First-principles data

Calculations on Cs2NbBr2I4 (C2/m, no. 12) with r²SCAN yield a volume of 42 Å³ per atom.
Calculations on ordered Ta0.25Nb0.75Zn (I4mm, no. 107) with mBEEF yield a volume of 17 Å³ per atom.
With r2SCAN+rVV10, we obtain for IrCo2Al (P4/mmm, no. 123) a volume of 12 Å³ per atom.
With HSE, we obtain for Zn2Ge2P3Sb (C2, no. 5) a volume of 22 Å³ per atom.
With GGA-PBEsol, we obtain for PtNi2 (C2/m, no. 12) a volume of 12 Å³ per atom.
With GGA-PBEsol, we obtain for Fe2Co3Ni4 (C2/m, no. 12) a volume of 11 Å³ per atom.
Calculations on Pd3PtNi6 (Pm, no. 6) with MACE-MPA-0 (machine-learned potential) yield a volume of 13 Å³ per atom.
With PET-OMat-S (machine-learned potential), we obtain for CuAgHPS4 (P1, no. 1) a volume of 19 Å³ per atom.
With GGA-PBEsol, we obtain for BaSrMg12Zn8 (P-6m2, no. 187) a volume of 21 Å³ per atom.
Calculations on Ca5YAg3 (Amm2, no. 38) with r²SCAN yield a volume of 30 Å³ per atom.
With DFT-LDA, we obtain for Zr6RuInSi (P-6, no. 174) a volume of 20 Å³ per atom.
With GGA-PBEsol, we obtain for Cu5Hg2Al (Fmmm) a volume of 14 Å³ per atom.
With PET-OMat-S (machine-learned potential), we obtain for CaPtAl (P-62m) a volume of 20 Å³ per atom. Experimentally, CaPtAl (Pnma) has a volume of 19.82 Å³/atom (293 K, diffraction).
With HSE, we obtain for germanium (C2/m, no. 12) a volume of 19 Å³ per atom. In experiments on Ge (Fd-3m), the volume is 22.64 Å³/atom (298 K, diffraction).
With PET-MAD-S 1.6 (machine-learned potential), we obtain for IrAl3 (Cmcm, no. 63) a volume of 15 Å³ per atom.
With r²SCAN, we obtain for MnFe2B (I-4, no. 82) a volume of 10 Å³ per atom.